DFT results

Crystal  Symmetry  Method  Remark  Result  measured
rhombohedral TiMo₄Ga₂ intermetallic  R3̄m  DFT-r2SCAN  the magnetic order is undecided  largest local moment 0.35 Bohr magnetons; saturation magnetization 0.05 T; abs((N_↑ − N_↓)/(N_↑ + N_↓)) at E_F 5 %; energy of the lowest non-ferromagnetic order relative to the ferromagnetic state 2 meV per magnetic atom  -
monoclinic Mo₂O₅ (molybdenum oxide)  C2/c  PBE0  -  largest local moment 1.43 Bohr magnetons; saturation magnetization 0.00 T; energy of the lowest non-ferromagnetic order relative to the ferromagnetic state -22 meV per magnetic atom  -
FeSnAs  Pmmn  r2SCAN+rVV10  -  largest local moment 2.59 Bohr magnetons; saturation magnetization 0.48 T; abs((N_↑ − N_↓)/(N_↑ + N_↓)) at E_F 9 %  -
triclinic Mn₂(NH₃)(NH₂)N  P1̄  r2SCAN+rVV10  -  largest local moment 3.67 Bohr magnetons; saturation magnetization 0.00 T; energy of the lowest non-ferromagnetic order relative to the ferromagnetic state -503 meV per magnetic atom  -
NaFe4Sb12  P4/mmm  DFT-r2SCAN  -  largest local moment 2.97 Bohr magnetons; saturation magnetization 0.00 T; abs((N_↑ − N_↓)/(N_↑ + N_↓)) at E_F 0.00 %; energy of the lowest non-ferromagnetic order relative to the ferromagnetic state -148 meV per magnetic atom  NaFe4Sb12 (Im-3): ordered moment = 0.25 μB (for Fe)
CoBSe3  C2/m  r2SCAN+rVV10  -  largest local moment 0.56 Bohr magnetons; saturation magnetization 0.05 T; abs((N_↑ − N_↓)/(N_↑ + N_↓)) at E_F 40 %; energy of the lowest non-ferromagnetic order relative to the ferromagnetic state 13 meV per magnetic atom  -
CaCu3TiTc3O12  R-3  r2SCAN+U  the magnetic order is undecided  largest local moment 1.57 Bohr magnetons; saturation magnetization 0.00 T; energy of the lowest non-ferromagnetic order relative to the ferromagnetic state -121.2 meV per magnetic atom  -
orthorhombic Cu₅MnO₄ (copper manganese oxide)  Immm  r2SCAN+U  -  largest local moment 4.01 Bohr magnetons; saturation magnetization 0.29 T; energy of the lowest non-ferromagnetic order relative to the ferromagnetic state -39 meV per magnetic atom  -